Task: estimate the PET-OMAD-S (machine-learned potential) result for 2H-gallium antimonide.
Answer: GH 26.39 GPa, modulus of elasticity (Hill average) 66.85 GPa, elastic constant C11 85.10 GPa, elastic constant C12 34.03 GPa, elastic constant C13 22.76 GPa and elastic constant C33 99.86 GPa
As measured, GaSb (F-43m) has a shear modulus of 34 GPa (polycrystal, 298 K). As measured, GaSb (sphalerite, F-43m) has a Young's modulus of 76 GPa.

Q: What does PET-OMAD-S (machine-learned potential) give for MgAgAs-type LuNiSb?
A: The GH is 54.22 GPa, the modulus of elasticity (Hill average) is 139.2 GPa, the elastic constant C11 is 205.4 GPa, the elastic constant C12 is 57.98 GPa, the elastic constant C44 is 44.07 GPa and the polycrystalline Poisson's ratio ν (Hill average) is 0.283.

Task: estimate the PET-MAD-S 1.6 (machine-learned potential) result for TiMoN2 in Imm2.
Answer: GH 205.0 GPa, modulus of elasticity (Hill average) 485.1 GPa, polycrystalline Poisson's ratio ν (Hill average) 0.183, vL (polycrystal) 8.524 km s⁻¹, isotropic aggregate VS 5.310 km s⁻¹ and Debye temperature from elastic constants 813.8 K

Q: What does PET-OMAD-S (machine-learned potential) give for HfPdSi in Pnma, No. 62?
A: The GH is 90.02 GPa, the modulus of elasticity (Hill average) is 228.6 GPa, the polycrystalline Poisson's ratio ν (Hill average) is 0.269, the vL (polycrystal) is 5.096 km s⁻¹, the isotropic aggregate VS is 2.863 km s⁻¹ and the Debye temperature from elastic constants is 378.2 K.

Q: What does PET-OMAD-S (machine-learned potential) give for L12 ZnPt3 in Pm-3m, No. 221?
A: The GH is 69.90 GPa, the modulus of elasticity (Hill average) is 189.1 GPa, the elastic constant C11 is 275.9 GPa, the elastic constant C12 is 182.7 GPa, the elastic constant C44 is 91.73 GPa and the polycrystalline Poisson's ratio ν (Hill average) is 0.353.

Task: estimate the PET-OMAD-S (machine-learned potential) result for zinc oxide (ZnO) (under 8 GPa).
Answer: GH 31.94 GPa, modulus of elasticity (Hill average) 90.45 GPa, elastic constant C11 225.1 GPa, elastic constant C12 165.7 GPa, elastic constant C13 147.7 GPa and elastic constant C33 245.8 GPa
In experiments on ZnO (hexagonal, P63mc) at ambient pressure, the C33 is 209.5 GPa. In experiments on ZnO (wurtzite, P63mc) at ambient pressure, the shear modulus is 45.55 GPa (single crystal, 293 K, Hill average from single-crystal constants, ultrasonic pulse), the Young's modulus is 126 GPa (Voigt average from measured single-crystal stiffnesses) and the C11 is 208.8 GPa. In experiments on ZnO (zincite, P63mc) at ambient pressure, the C12 is 120 GPa (single crystal, 298 K) and the C13 is 104 GPa (single crystal, 298 K).

Q: What does GGA-PBEsol give for zinc blende silicon carbide (under 8 GPa)?
A: The GH is 193.3 GPa, the modulus of elasticity (Hill average) is 461.9 GPa, the elastic constant C11 is 421.0 GPa, the elastic constant C12 is 168.1 GPa and the elastic constant C44 is 256.9 GPa.
In experiments on SiC (F-43m) at ambient pressure, the Young's modulus is 448 GPa. In experiments on SiC (cubic, F-43m) at ambient pressure, the C11 is 390 GPa. In experiments on SiC (zinc blende (3C, beta), F-43m) at ambient pressure, the shear modulus is 192 GPa (quoted earlier experiment). In experiments on SiC (β, F-43m) at ambient pressure, the C12 is 142 GPa (single crystal, 298 K) and the C44 is 256 GPa (single crystal, 298 K).

Task: estimate the GGA-PBEsol result for O3-lithium cobalt oxide.
Answer: GH 92.12 GPa, modulus of elasticity (Hill average) 232.0 GPa, elastic constant C11 370.1 GPa, elastic constant C12 113.9 GPa, elastic constant C13 76.25 GPa and elastic constant C33 225.7 GPa
In experiments on it, the shear modulus is 80 GPa (pulse-echo ultrasound) and the Young's modulus is 191 GPa (nanoindentation).

Q: What does PET-OMAD-S (machine-learned potential) give for CdZnSe2 in P-4m2, No. 115?
A: The GH is 21.21 GPa, the modulus of elasticity (Hill average) is 56.49 GPa, the elastic constant C11 is 89.52 GPa, the elastic constant C12 is 29.16 GPa, the elastic constant C13 is 47.97 GPa and the elastic constant C33 is 75.09 GPa.

Q: What does GGA-PBEsol give for zinc blende cadmium sulfide?
A: The GH is 17.53 GPa, the modulus of elasticity (Hill average) is 47.94 GPa, the energy difference ΔE with respect to the wurtzite phase is 1.68 meV atom⁻¹, the polycrystalline Poisson's ratio ν (Hill average) is 0.367 and the vL (polycrystal) is 4.146 km s⁻¹.
When CdS (hexagonal, P63mc) is measured, the shear modulus is 15 GPa (293 K, polycrystal average from single-crystal data), the Young's modulus is 42 GPa (293 K, polycrystal average from single-crystal data) and the Poisson's ratio is 0.38 (polycrystal, 293 K). When CdS (hexagonal, point group 6mm, P63mc) is measured, the longitudinal speed of sound is 4500 m/s (single crystal, extensional mode).

Task: estimate the PET-OMAD-S (machine-learned potential) result for W7Ta in Pm-3, No. 200.
Answer: GH 121.6 GPa, modulus of elasticity (Hill average) 319.6 GPa, elastic constant C11 521.4 GPa, elastic constant C12 168.7 GPa, elastic constant C44 94.50 GPa and polycrystalline Poisson's ratio ν (Hill average) 0.314

Q: What does PET-OMAD-S (machine-learned potential) give for L12 TiRh3?
A: The GH is 130.9 GPa, the modulus of elasticity (Hill average) is 330.9 GPa, the elastic constant C11 is 349.0 GPa, the elastic constant C12 is 175.6 GPa, the elastic constant C44 is 172.6 GPa and the polycrystalline Poisson's ratio ν (Hill average) is 0.264.

Task: estimate the PET-OMAD-S (machine-learned potential) result for Y2TlAg in Fm-3m, No. 225.
Answer: GH 26.25 GPa, modulus of elasticity (Hill average) 69.30 GPa, frequency of the highest optical mode at Γ in the computed cell 144.7 cm-1, enthalpy of mixing ΔH_mix from the Pm-3m end members YTl and YAg -18.95 meV atom⁻¹, polycrystalline Poisson's ratio ν (Hill average) 0.320 and vL (polycrystal) 3.462 km s⁻¹

Task: estimate the PET-OMAD-S (machine-learned potential) result for titanium monosulfide (TiS) in P-6m2, No. 187.
Answer: GH 109.8 GPa, modulus of elasticity (Hill average) 262.1 GPa, elastic constant C11 240.3 GPa, elastic constant C12 66.08 GPa, elastic constant C13 88.24 GPa and elastic constant C33 338.8 GPa

Task: estimate the PET-OMat-S (machine-learned potential) result for TiMoC in P3m1 (remark: doubtful: the cell is unstable against strain in DFT).
Answer: GH 87.71 GPa, modulus of elasticity (Hill average) 231.0 GPa, elastic constant C11 396.7 GPa, elastic constant C12 121.3 GPa, elastic constant C13 121.9 GPa and elastic constant C33 368.2 GPa

Q: What does LDA give for calcium fluoride (CaF2) in Fm-3m, No. 225?
A: The GH is 47.54 GPa, the modulus of elasticity (Hill average) is 123.4 GPa, the elastic constant C11 is 186.4 GPa, the elastic constant C12 is 59.64 GPa and the elastic constant C44 is 39.17 GPa.
Measurements on CaF2 (Fm-3m) find a shear modulus of 42.7 GPa, a Young's modulus of 114 GPa (single crystal), a C11 of 164 GPa (fluorite, single crystal), a C12 of 43.98 GPa (single crystal, 298 K) and a C44 of 33.7 GPa (cubic, single crystal).